Calculated properties

| formula | space group | experiment | functional | result |
|---|---|---|---|---|
| Al2PAs | P-6m2 | - | PET-OMAD-S (machine-learned potential) | C44 21.79 GPa; Poisson's ratio νH in the Hill approximation 0.357; polycrystalline longitudinal sound velocity 5.716 km s⁻¹; isotropic aggregate VS 2.694 km s⁻¹; Debye temperature from elastic constants 351.3 K |
| cobalt bismuth oxide Co2BiO6 | P-31m, trigonal | - | PET-OMat-S (machine-learned potential) | C44 80.86 GPa; Poisson's ratio νH in the Hill approximation 0.255; polycrystalline longitudinal sound velocity 5.542 km s⁻¹; isotropic aggregate VS 3.179 km s⁻¹; Debye temperature from elastic constants 474.1 K |
| barium zinc oxide BaZnO2 | P3121, trigonal | - | DFT-PBEsol | C44 39.94 GPa; Poisson's ratio νH in the Hill approximation 0.336; polycrystalline longitudinal sound velocity 4.848 km s⁻¹; isotropic aggregate VS 2.413 km s⁻¹; Debye temperature from elastic constants 316.9 K |
| intermetallic RhCo3Ni2 | P3m1, trigonal | - | SevenNet-l3i5 (machine-learned potential) | C44 60.18 GPa; Poisson's ratio νH in the Hill approximation 0.345; polycrystalline longitudinal sound velocity 5.794 km s⁻¹; isotropic aggregate VS 2.820 km s⁻¹; Debye temperature from elastic constants 416.1 K |
| ZrSiO4 | I41/amd, tetragonal | C44 113.3 GPa (zircon), Poisson's ratio 0.25 (zircon, 298 K), longitudinal speed of sound 8.935 km/s (zircon, single crystal, 298 K, Hill average from single-crystal elastic constants, ultrasonic pulse), transverse speed of sound 4.828 km/s (zircon, single crystal, 298 K, Hill average from single-crystal elastic constants, ultrasonic pulse), Debye temperature 718 K (single crystal, from elastic constants, mean sound speed from measured single-crystal elastic constants) | rigid-ion Morse (force field) | C44 101.9 GPa; Poisson's ratio νH in the Hill approximation 0.299; polycrystalline longitudinal sound velocity 9.418 km s⁻¹; isotropic aggregate VS 5.045 km s⁻¹; Debye temperature from elastic constants 756.1 K |
| intermetallic Y2RuNi | P4/mmm, tetragonal | - | SevenNet-0 (machine-learned potential) | C44 20.32 GPa; Poisson's ratio νH in the Hill approximation 0.392; polycrystalline longitudinal sound velocity 4.439 km s⁻¹; isotropic aggregate VS 1.874 km s⁻¹; Debye temperature from elastic constants 233.2 K |
| WAgCu | I4mm | - | EAM (force field) | C44 65.73 GPa; Poisson's ratio νH in the Hill approximation 0.355; polycrystalline longitudinal sound velocity 3.754 km s⁻¹; isotropic aggregate VS 1.780 km s⁻¹; Debye temperature from elastic constants 237.7 K |
| intermetallic ScRuIn | I4mm, tetragonal | - | DFT-PBEsol | C44 87.00 GPa; Poisson's ratio νH in the Hill approximation 0.277; polycrystalline longitudinal sound velocity 5.163 km s⁻¹; isotropic aggregate VS 2.866 km s⁻¹; Debye temperature from elastic constants 365.1 K |
| LaBaAsSe | R3m, rhombohedral | - | DFT-r2SCAN | C44 37.35 GPa; Poisson's ratio νH in the Hill approximation 0.248; polycrystalline longitudinal sound velocity 4.127 km s⁻¹; isotropic aggregate VS 2.388 km s⁻¹; Debye temperature from elastic constants 245.6 K |
| intermetallic Ag5Cu | P4/mmm, tetragonal | - | EAM (force field) | C44 49.90 GPa; Poisson's ratio νH in the Hill approximation 0.364; polycrystalline longitudinal sound velocity 3.886 km s⁻¹; isotropic aggregate VS 1.796 km s⁻¹; Debye temperature from elastic constants 237.2 K |
| intermetallic NbRhPtPd | I-4m2, tetragonal | - | PET-OMAD-S (machine-learned potential) | C44 135.9 GPa; Poisson's ratio νH in the Hill approximation 0.309 |
| GaHgTeI | P3m1, trigonal | - | HSE06+D3(BJ) | C44 12.80 GPa; Poisson's ratio νH in the Hill approximation 0.258 |
| francium magnesium fluoride Fr2MgF4 | I4/mmm, tetragonal | - | PET-MAD-S 1.6 (machine-learned potential) | C44 8.25 GPa; Poisson's ratio νH in the Hill approximation 0.220; polycrystalline longitudinal sound velocity 2.012 km s⁻¹; isotropic aggregate VS 1.206 km s⁻¹; Debye temperature from elastic constants 144.8 K |
| V8Cr | I4/mmm | - | SevenNet-l3i5 (machine-learned potential) | C44 41.86 GPa; Poisson's ratio νH in the Hill approximation 0.378; polycrystalline longitudinal sound velocity 6.280 km s⁻¹; isotropic aggregate VS 2.781 km s⁻¹; Debye temperature from elastic constants 395.7 K |
| intermetallic V7Fe6 | R-3m, rhombohedral | - | PET-OMat-S (machine-learned potential) | C44 58.92 GPa; Poisson's ratio νH in the Hill approximation 0.317; polycrystalline longitudinal sound velocity 5.979 km s⁻¹; isotropic aggregate VS 3.098 km s⁻¹; Debye temperature from elastic constants 449.0 K |
| intermetallic Ni2AgCuIn8 | P422, tetragonal | - | MACE-MPA-0 (machine-learned potential) | C44 12.99 GPa; Poisson's ratio νH in the Hill approximation 0.363; polycrystalline longitudinal sound velocity 3.256 km s⁻¹; isotropic aggregate VS 1.510 km s⁻¹; Debye temperature from elastic constants 185.9 K |
| InAl2NP2 | I-4m2 | - | MACE-MPA-0+D3(BJ) (machine-learned potential) | C44 40.57 GPa; Poisson's ratio νH in the Hill approximation 0.344; Vickers hardness (empirical model) 5.692 GPa; polycrystalline longitudinal sound velocity 6.418 km s⁻¹; isotropic aggregate VS 3.127 km s⁻¹; Debye temperature from elastic constants 402.3 K |
| intermetallic Zr6PtPd | I4/mmm, tetragonal | - | MACE-MPA-0 (machine-learned potential) | C44 67.59 GPa; Poisson's ratio νH in the Hill approximation 0.349; polycrystalline longitudinal sound velocity 4.690 km s⁻¹; isotropic aggregate VS 2.260 km s⁻¹; Debye temperature from elastic constants 274.9 K |
| Nb2ZnAl3 | P63/mmc | - | PET-MAD-S 1.6 (machine-learned potential) | C44 92.51 GPa; Poisson's ratio νH in the Hill approximation 0.215; polycrystalline longitudinal sound velocity 6.756 km s⁻¹; isotropic aggregate VS 4.072 km s⁻¹; Debye temperature from elastic constants 538.7 K |
| intermetallic Ca2MgIn6 | P-3m1, trigonal | - | PET-OMat-S (machine-learned potential) | C44 10.96 GPa; Poisson's ratio νH in the Hill approximation 0.360; polycrystalline longitudinal sound velocity 3.091 km s⁻¹; isotropic aggregate VS 1.447 km s⁻¹; Debye temperature from elastic constants 161.0 K |
| intermetallic Fe4Co3 | R-3m, rhombohedral | - | MACE-MPA-0 (machine-learned potential) | C44 87.69 GPa; Poisson's ratio νH in the Hill approximation 0.293; polycrystalline longitudinal sound velocity 6.480 km s⁻¹; isotropic aggregate VS 3.508 km s⁻¹; Debye temperature from elastic constants 513.8 K |
| WPt4Cu3 | I4/mmm | - | PET-OMat-S (machine-learned potential) | C44 89.28 GPa; Poisson's ratio νH in the Hill approximation 0.335; polycrystalline longitudinal sound velocity 4.252 km s⁻¹; isotropic aggregate VS 2.118 km s⁻¹; Debye temperature from elastic constants 291.4 K |
| hafnium tantalum carbide HfTaC2 | P4/nmm, tetragonal | - | PET-OMat-S (machine-learned potential) | C44 158.8 GPa; Poisson's ratio νH in the Hill approximation 0.219; polycrystalline longitudinal sound velocity 6.195 km s⁻¹; isotropic aggregate VS 3.717 km s⁻¹; Debye temperature from elastic constants 537.4 K |
| intermetallic Y3Pd2Ga | P4/mmm, tetragonal | - | SevenNet-l3i5 (machine-learned potential) | C44 13.68 GPa; Poisson's ratio νH in the Hill approximation 0.403; polycrystalline longitudinal sound velocity 3.940 km s⁻¹; isotropic aggregate VS 1.591 km s⁻¹; Debye temperature from elastic constants 190.6 K |